According to r²SCAN, LaTaOF6 (space group P21) has a volume of 16.6 Å³ per atom.
According to HSE06, RbAgUTeS₂ (space group Cmcm) has a calculated least direct gap of 1.78 eV.
According to r²SCAN, Mg6ZnIn5 (space group P2/m) has a net moment of 0.00 μB per atom.
According to r²SCAN, Pt₂₇Cu₅ (space group I4/mmm) (face: (1 1 2)) has a surface energy of the lowest termination of (112) of 1.51 J/m².
At the r²SCAN level, CoMn₂Rh₃O₈ (space group R3̄m) shows a shear modulus of 57 GPa and a Young's modulus of 156 GPa.
According to an optimally tuned hybrid with spin-orbit coupling, Cu₅In₂Al₃O₁₀ (space group C2/m) has a calculated band gap of 3.23 eV.
At the r²SCAN level, the ZnAu₂O₄ (001) surface (space group Fddd) (remark: may be polar) shows a surface energy of 1.12 J/m².
At the r²SCAN level, CuSi₂N₃ (space group Cmc2₁) shows an electronic permittivity by r2SCAN of 5.29.
At the LDA against the same mixture relaxed again level, TlZr₂S₄ (space group P2₁/m) (compare: mixture) shows an energy in LDA above the mixture of its competing phases of -10 meV per atom.
At the r²SCAN level, the Eu₂Pd₃Ag₁₄ (112̄3) surface (space group R3̄m) shows a surface energy of 1.04 J/m².
At the r²SCAN level, CrNb₂AsTe₃ (space group P2₁/m) shows a shear modulus of 39 GPa and a Young's modulus of 95 GPa.
According to r²SCAN, SmBO3 (space group Pnma) has a density of 6.16 g/cm³ and an energy above competing phases of 19 meV/atom.
At the r2SCAN+rVV10 level, the KBaLuH₆ (101̄1) surface (space group P6̄m2) shows a surface energy of 0.45 J/m².
At the r²SCAN level, a neutral vacant nitrogen site (Va(N)) in CuZn₃Zr₄N₈ (space group Cm) shows a change of the net moment by a vacancy of 0.85 μB.
At the r²SCAN level, Th5N4H8 (space group P-1) shows an energy of formation of -1.18 eV per atom.
At the r²SCAN level, VZn₂Al (space group P4/mmm) shows a density of 6.31 g/cm³, an energy above competing phases of -14 meV/atom, a cohesive energy of 2.99 eV/atom and a states at Fermi level of 0.28 per eV per atom.
At the a learned potential, on a structure that the potential relaxed and DFT didn't level, Cs₅Ge₃ (space group P6̄2m) shows a volume by a learned potential, on a structure that it relaxed and DFT didn't of 55.15 Å³ per atom, a formation energy by a learned potential, on a structure that it relaxed and DFT didn't of -0.047 eV per atom and an energy above rivals by a learned potential, on a structure that it relaxed and DFT didn't of 154 meV per atom.
In experiments on Y2O3 (Ia-3), the band gap is 5.6 eV (approximate). According to HSE06, cubic Y₂O₃ has a calculated band gap of 5.68 eV.
According to LDA, Na₂Si(PO₄)₂ (space group P3̄) (compare: mixture) has a volume in LDA of 11.35 Å³ per atom and a formation energy in LDA of -2.656 eV per atom.
At the r²SCAN level, Fe₃Ir₂ (space group C2/m) shows an energy of formation of -0.09 eV per atom.
According to r2SCANh, Al₁₈AsN₁₇ (space group Fmm2) has a volume of 10.9 Å³ per atom.
When TiPd3 (Pm-3m) is measured, the volume is 13.94 Å³/atom (diffraction). According to r²SCAN, TiPd₃ (space group P6₃/mmc) has a volume of 14.8 Å³ per atom.
According to r²SCAN, Nb2WC3 (space group P-62m) has a volume of 11.2 Å³ per atom.
According to r²SCAN, Zr₁₉MoSb₁₂N₃Te (space group P312) has a density of 7.78 g/cm³, an energy above competing phases of 75 meV/atom, a cohesive energy of 5.40 eV/atom and a states at Fermi level of 0.52 per eV per atom.